Computed values

MACE-MPA-0 (machine-learned potential) run on PdPtSe2S2 [P-1, triclinic] (remark: doubtful: it relaxed to a cell whose proportions differ from the given one's by over 8%) finished: bulk modulus B = 25 GPa
MACE-MPA-0 (machine-learned potential) run on InGaAlAs3 [Imm2, orthorhombic] finished: bulk modulus B = 62 GPa
MEAM (force field) run on Mn2Fe3 [Fmmm] finished: bulk modulus B = 159 GPa; vs experimental value: Mn2Fe3 (alloy, Fm-3m): bulk modulus = 123 GPa (293 K, ultrasonic pulse-echo overlap)
GGA-PBE run on InAlS3 [R32, rhombohedral] finished: bulk modulus B = 83 GPa
GGA-PBEsol run on Ga4AlBi5 [Imm2, orthorhombic] finished: bulk modulus B = 42 GPa
GGA-PBEsol run on WMo2Si6 [C222, orthorhombic] finished: bulk modulus B = 226 GPa
PET-OMAD-S (machine-learned potential) run on AlInGaSb3 [P1, triclinic] finished: bulk modulus B = 45 GPa
PET-MAD-S 1.6 (machine-learned potential) run on CdHgSeTe [P3m1] finished: bulk modulus B = 42 GPa
PET-OMat-S (machine-learned potential) run on Fe3CoPdNi [Cm] finished: bulk modulus B = 154 GPa
GGA-PBE run on Ga3PAsSb [Imm2, orthorhombic] finished: bulk modulus B = 57 GPa
MACE-MPA-0 (machine-learned potential) run on Ti3Co3Si2Ge [P-6, hexagonal] finished: bulk modulus B = 186 GPa
GGA-PBE run on Mg4SnSi3N8 [P3m1, trigonal] finished: bulk modulus B = 137 GPa
PET-OMat-S (machine-learned potential) run on Nb6AlIr [Pm-3, cubic] finished: bulk modulus B = 177 GPa
GGA-PBEsol run on TaNbN2 [Cmc2_1, orthorhombic] finished: bulk modulus B = 350 GPa
PET-OMat-S (machine-learned potential) run on LiCaZr2Pt12 [I4/mmm] finished: bulk modulus B = 176 GPa
MACE-MPA-0 (machine-learned potential) run on AlInB2O6 [R-3] finished: bulk modulus B = 182 GPa